{"compound": "chalcopyrite InCuSe2", "space_group": "I-42d, #122", "method": "DFT (PBE)", "volume [Å³/atom]": 25.5, "measured": "volume 24.24 Å³/atom (diffraction)"}
{"compound": "cubic perovskite TiSrO3", "method": "rSCAN", "volume [Å³/atom]": 11.9, "measured": "volume 11.91 Å³/atom (diffraction)"}
{"compound": "V2GeO", "space_group": "Cmmm", "method": "DFT (PBEsol)", "lattice constant a [Å]": 5.103, "lattice constant b [Å]": 7.322, "lattice constant c [Å]": 2.612, "density [g/cm³]": 6.484, "mean distance to the nearest neighbour [Å]": 2.117, "shortest distance from Ge to its first shell of neighbours [Å]": 2.538}
{"compound": "PbTaSe2", "space_group": "P-6m2, #187", "system": "-1% uniaxial strain along [11-20]", "method": "DFT-LDA", "volume [Å³/atom]": 23.1, "measured": "unstrained PbTaSe2 (P-6m2): volume 23.96 Å³/atom (diffraction)"}